Computed values

TaNb4C5 (space group R-3m), +3% biaxial strain in the (0001) plane by DFT-PBE => unit-cell parameter a 3.264 angstrom, unit-cell parameter c 38.01 angstrom, D_calc 8.703 g/cm³, mean nearest-neighbour (NN) spacing 2.266 angstrom, smallest first-neighbour distance of carbon 2.261 angstrom, largest C–ligand distance in the first coordination shell 2.285 angstrom
CdSnO2 (space group P4mm) by HSE06@PBE => theoretical VBM–CBM gap 1.10 eV
Mg3RuC4 (space group Immm) by DFT-PBEsol => DOS within ~0.2 eV of EF 0.381 states/eV per atom
indium nitride by DFT-HSE06 => theoretical VBM–CBM gap 0.56 eV [expt.: band gap 0.7 eV (300 K, direct)]
AuAg9In2 (space group Cmmm), ε_[100] = +1.6%, uniaxial by optB88-vdW (remark: doubtful) => elastic strain energy 1.474 meV/atom
Lu2AgTl (space group Fm-3m), at 4.5 GPa by DFT-r2SCAN (remark: doubtful: the pseudopotential, basis or grid may have caused an error) => min. optical phonon freq. at Γ (imag. as negative) 74.76 1/cm
CsRbMg2Br6 (space group P-6m2) by DFT-PBE => formation energy per atom -1.73 eV/atom
cubic BaZrO3 (space group Pm-3m), +2.25% uniaxial strain along [001], other dimensions held by DFT-PBE => elastic strain energy 6.170 meV/atom, stress along the uniaxial loading direction (positive for tension) 5.827 GPa
SnCuPF (space group P4/mmm) by DFT-PBEsol (remark: without LO-TO splitting) => maximum zone-center phonon frequency (no LO-TO splitting) 379 1/cm
CaFeH3 (space group Pm-3m) by SevenNet-l3i5 (machine-learned potential) => min. optical phonon freq. at Γ (imag. as negative) 132.2 1/cm
ZrPdSe4 (space group P2/m) by rev-vdW-DF2 => unit-cell parameter a 5.884 angstrom, unit cell dimension b 3.770 angstrom, unit-cell parameter c 6.117 angstrom, D_calc 6.289 g/cm³, mean nearest-neighbour (NN) spacing 2.599 angstrom, conventional unit cell angle β 92.17 °
In2ClI (space group Amm2), +3.6% biaxial strain in the (001) plane, other dimensions held by GLLB-SC => conduction-band effective mass 0.34 m_e
Ta2RuN3 (space group P-6) by SCAN => DOS within ~0.2 eV of EF 0.584 states/eV per atom
Ba3CoTa2O9 (space group P-3m1) by MACE-MPA-0 (machine-learned potential) => average volume per atom 14.2 Å³/atom
orthorhombic tridymite (SiO2) (space group C2221), +1.5% biaxial strain in the (001) plane by DFT-PBEsol (remark: without LO-TO splitting) => maximum zone-center phonon frequency (no LO-TO splitting) 1239 1/cm [expt.: unstrained SiO2 (rutile (stishovite), P42/mnm): highest zone-centre phonon 967 cm⁻¹ (Raman scattering)]
Ga3SbAs2 (space group P3m1) by DFT-r2SCAN => G_VRH 40.36 GPa, Young's modulus (Voigt–Reuss–Hill average) 100.2 GPa, single-crystal elastic constant C11 123.5 GPa, single-crystal elastic constant C12 39.31 GPa, single-crystal elastic constant C13 30.44 GPa, single-crystal elastic constant C33 135.2 GPa
KLaRu2O6 (space group P4/mmm) by DFT-PBEsol => average volume per atom 11.9 Å³/atom
Gd3Pd4Bi8 (space group Pbam) by PBE+U => magnetic moment 0.47 Bohr magnetons per atom
selenium (space group P3_121), ε_[0001] = +2%, uniaxial by optB88-vdW (remark: without LO-TO splitting) => maximum zone-center phonon frequency (no LO-TO splitting) 190 1/cm [expt.: unstrained Se (trigonal, P3121): highest zone-centre phonon 233 cm⁻¹ (vibrational spectroscopy)]
BaSnO3 (space group R-3c) by DFT-PBE => relative total energy (Imma phase taken as zero) 0.00 meV/atom
Ag5CuSn2 (space group Pmm2) by MACE-MPA-0 (machine-learned potential) (remark: without LO-TO splitting) => maximum zone-center phonon frequency (no LO-TO splitting) 142 1/cm
ordered Hf0.5Zr0.5C (space group P4/mmm) by DFT (LDA) => average volume per atom 12.2 Å³/atom
Rb2Fe2Ge2O7 (space group Cm) by DFT-r2SCAN => largest single-site spin moment (m_max) 3.680 μB
L12 Pd3Fe (space group Pm-3m) by DFT-PBE => magnetic moment 1.08 Bohr magnetons per atom [expt.: saturation moment per atom 1.09 μB (experimental moment per formula unit)]